[DFT-PBEsol] cubic iron gallium nitride Fe3GaN (Pm-3m, cubic): spin polarization near the Fermi level = -13.20 %, largest atomic spin magnetic moment = 1.581 μB
[DFT-PBEsol] tetragonal RuCoGeSi (P4mm, tetragonal), (110) biaxial strain, ε = -1%: a-axis lattice constant = 3.114 Å, length of lattice vector c = 5.182 Å, mass per unit volume = 8.619 g/cm^3, avg. NN distance rNN = 2.349 Å, minimum distance from Co to its nearest neighbors = 2.314 Å, maximum first-shell Co–neighbour separation r_max = 2.348 Å
[DFT (LDA)] monoclinic ordered Ge0.5Si0.5SSe (C2, monoclinic), ordered C2 structure with 50% unlike-atom pairs: ΔE relative to the C2 ordered structure (67% unlike pairs) = 2.437 meV atom⁻¹
[PET-MAD-S 1.6 (machine-learned potential)] tetragonal WTeS6 (P4/mmm, tetragonal) (remark: without LO-TO splitting): maximum zone-center phonon frequency (no LO-TO splitting) = 410 cm^-1
[MACE-MPA-0 (machine-learned potential)] rhombohedral scandium lead tin oxide Sc2PbSnO6 (R3, rhombohedral) (remark: without LO-TO splitting): maximum zone-center phonon frequency (no LO-TO splitting) = 615 cm^-1
[DFT-PBE] cubic SrHfO3 (Pm-3m), -0.8% uniaxial strain along [110]: mass per unit volume = 7.386 g/cm^3, avg. NN distance rNN = 2.234 Å, minimum distance from O to its nearest neighbors = 2.064 Å, maximum first-shell O–neighbour separation r_max = 2.071 Å, mean ε_trans = 0.215 %; vs observed: unstrained SrHfO3 (orthorhombic perovskite, Pnma): density = 7.6 g/cm³
[DFT-r2SCAN] monoclinic ordered In0.6Al0.4As (Cm, monoclinic): effective mass of electrons = 0.07 m₀
[DFT-PBEsol] trigonal scandium copper gallium oxide ScCu2GaO4 (P-3m1, trigonal), uniaxial [0001] strain of -0.8%: static dielectric constant κ = 11.9
[DFT-r2SCAN] AgBr (F-43m), +1.5% biaxial strain in the (001) plane: reciprocal of the direction-averaged inverse hole effective mass = 0.678 m₀, strain energy Es = 0.262 meV atom⁻¹, direction-averaged in-plane stress σip (positive for tension) = 0.086 GPa; vs observed: unstrained AgBr (Fm-3m): hole mass = 0.79 m_e (single crystal, polaron mass; one of two values from band anisotropy, cyclotron resonance)
[DFT-PBE] Sn5Zn3S7Se (P3m1): calculated minimum direct band gap = 0.651 eV
[vdW-DF-C09] rhombohedral NiBrI (R3m, rhombohedral), (0001) plane strained biaxially by +4.5%, remaining dimensions unchanged: net magnetic moment μ = 0.00 μB per atom
[rev-vdW-DF2] MnHfO2Br2 (Pmm2): maximum first-shell Mn–neighbour separation r_max = 2.509 Å
[DFT-PBEsol] In4As3Sb (Cm), -1% biaxial strain in the (001) plane: strain energy Es = 1.633 meV atom⁻¹, direction-averaged in-plane stress σip (positive for tension) = -0.878 GPa
[DFT-PBEsol] hexagonal ordered CuSe0.5Te0.5 (P-6m2, hexagonal), uniaxial [0001] strain of -0.8%: density of states within about 0.2 eV of the Fermi energy = 0.539 states/eV per atom, average vF = 6.873 10⁵ m/s, strain energy Es = 0.310 meV atom⁻¹, uniaxial normal stress (compression negative) = -0.558 GPa
[DFT (LDA)] RbF (Fm-3m), +1% uniaxial strain along [110] (remark: without LO-TO splitting): maximum zone-center phonon frequency (no LO-TO splitting) = 175 cm^-1; vs observed: unstrained RbF (Fm-3m): highest zone-centre phonon = 156 cm⁻¹ (far-infrared reflection)
[r2SCAN+rVV10] hexagonal lead cadmium selenide PbCdSe2 (P-6m2, hexagonal): density of states within about 0.2 eV of the Fermi energy = 0.303 states/eV per atom
[DFT-PBEsol] iron chromium oxide FeCrO4, two-dimensional crystal, -1.5% in-plane uniaxial strain perpendicular to the shortest lattice vector: a-axis lattice constant = 2.842 Å, unit-cell parameter b = 4.852 Å, avg. NN distance rNN = 1.881 Å, distance between the outermost atomic planes = 1.911 Å, minimum distance from Fe to its nearest neighbors = 1.877 Å, maximum first-shell Fe–neighbour separation r_max = 1.881 Å
[DFT-PBEsol] orthorhombic platinum lead tin silicide Pt10PbSnSi2 (Pmmm, orthorhombic): enthalpy of formation = -0.47 eV per atom
[PBE+D3] monoclinic Al2In4N3Sb3 (Cm, monoclinic): density of states within about 0.4 eV of the Fermi energy = 0.200 states/eV per atom
[DFT-r2SCAN] orthorhombic potassium lanthanum zirconium oxide KLaZr2O6 (Pmm2, orthorhombic): calculated minimum direct band gap = 4.039 eV
[AM05] orthorhombic intermetallic ThPt (Cmcm, orthorhombic): atomic volume = 23.8 Å^3/atom
[DFT-PBEsol] tetragonal scandium niobium oxide ScNbO4 (P-4m2, tetragonal), in the YNbO4 lattice (remark: doubtful): effective mass of electrons = 0.59 m₀
[SevenNet-0 (machine-learned potential)] K2NiF4-type SnSr2O4 (I4/mmm, tetragonal), (100) biaxial strain, ε = -1.2%: strain energy Es = 3.543 meV atom⁻¹, direction-averaged in-plane stress σip (positive for tension) = -3.125 GPa
[DFT-PBE] cubic perovskite VRbF3: net magnetic moment μ = 0.00 μB per atom